Benchmark for Pt3In7 (Im-3m)

Lattice constant a. Calculations give 9.516 Å with r2SCAN meta-GGA, 9.448 Å with DFT (PBEsol) and 9.376 Å with DFT-LDA. In the lab it is 9.435 Å (D8f), 9.42 Å (D8f) and 9.432 Å (single crystal, 295 K, single-crystal X-ray diffraction).

Volume. Calculations give 22.2 Å³/atom with SevenNet-0 (machine-learned potential), 21.48 Å³/atom with r2SCAN meta-GGA, 21.07 Å³/atom with PET-OMAD-S (machine-learned potential), 22.18 Å³/atom with DFT (PBE), 22.05 Å³/atom with MACE-MPA-0 (machine-learned potential), 20.6 Å³/atom with DFT-LDA and 21.08 Å³/atom with DFT (PBEsol). Measurements give 20.95 Å³/atom (293 K, diffraction).